DFT results

r2SCAN gives Ba2ZnSi2O7 (C2/c) (on the r2SCAN+D4 structure) (remark: of the electrons alone, at long wavelengths) a refraction index of 1.73 and an optical anisotropy Δn of 0.0236. LDA predicts that Ca₂AlNbO₆ (P2₁/c) (remark: of the electrons alone, at long wavelengths) has a refraction index of 2.15 and an optical anisotropy Δn of 0.0220. r2SCAN+rVV10 with independent particles and G0W0's gap gives BiTeI (P3m1) (at the r2SCAN+rVV10 geometry) (remark: at long wavelengths) a refraction index of 3.29 and an optical anisotropy Δn of 0.208. r2SCANh gives wurtzite BeO (P6₃mc) (remark: of the electrons alone, at long wavelengths) a refraction index of 1.70 and an optical anisotropy Δn of 0.0158. In the lab, BeO (P63mc) shows a refractive index of 1.72 (hexagonal, at 589 nm) and a size of the birefringence of 0.015 (bromellite, at 589 nm). PBEsol predicts that bixbyite In₂O₃ (remark: of the electrons alone, at long wavelengths) has a refraction index of 2.22 and an optical anisotropy Δn of 0.000. Measurements on In2O3 (Ia-3) find a refractive index of 1.9985 (minimum-deviation prism). LDA predicts that InI (Cmcm) (remark: of the electrons alone, at long wavelengths) has a refraction index of 3.50 and an optical anisotropy Δn of 0.421. r2SCAN predicts that scheelite-type CaMoO₄ (I4₁/a) (at the r2SCAN+D4 geometry) (remark: of the electrons alone, at long wavelengths) has a refraction index of 1.94 and an optical anisotropy Δn of 0.00263. In experiments on it, the refractive index is 1.97 and the size of the birefringence is 0.011 (powellite, at 589 nm). r2SCAN+D3 predicts that sphalerite (ZnS) (remark: of the electrons alone, at long wavelengths) has a refraction index of 2.33 and an optical anisotropy Δn of 0.000. When it is measured, the refractive index is 2.4 (zincblende, 300 K). When ZnS (wurtzite, P63mc) is measured, the size of the birefringence is 0.004 (single crystal, at 1400 nm). HSE06 gives galena (PbS) (at the r2SCAN+rVV10 geometry) (remark: on the structure from r²SCAN+rVV10, of the electrons alone, at long wavelengths) a refraction index of 3.65 and an optical anisotropy Δn of 0.000. In experiments on it, the refractive index is 3.91. RPBE predicts that chalcopyrite ZnSnP₂ (I4̄2d) (remark: of the electrons alone, at long wavelengths) has a refraction index of 3.51 and an optical anisotropy Δn of 0.0151. HSE06 gives cubic GaP (at the r2SCAN geometry) (remark: on the structure from r²SCAN, of the electrons alone, at long wavelengths) a refraction index of 2.98 and an optical anisotropy Δn of 0.000. As measured, it has a refractive index of 3.32. PBE predicts that zinc-blende AlAs (F4̄3m) (remark: of the electrons alone, at long wavelengths) has a refraction index of 3.08 and an optical anisotropy Δn of 0.000. When it is measured, the refractive index is 3.2 (zincblende, 298 K). r2SCAN with independent particles and HSE06's gap, at long wavelengths predicts that tetragonal KN₃ (at the r2SCAN geometry) has a refraction index of 1.74 and an optical anisotropy Δn of 0.415. Measurements on KN3 (I4/mcm) find a size of the birefringence of 0.14 (at 589 nm, approximate value). revPBE+D3 predicts that Ba2TbNbO6 (I4/m) (remark: of the electrons alone, at long wavelengths) has a refraction index of 2.19 and an optical anisotropy Δn of 0.0216. HSE06 gives mullite-type BiMn₂O₅ (at the r2SCAN geometry) (remark: on the structure from r²SCAN, of the electrons alone, at long wavelengths) a refraction index of 2.52 and an optical anisotropy Δn of 0.261. PBE gives CsCl-type CsBr (Pm3̄m) (remark: of the electrons alone, at long wavelengths) a refraction index of 1.71 and an optical anisotropy Δn of 0.000. In experiments on it, the refractive index is 1.67 (infrared optical material).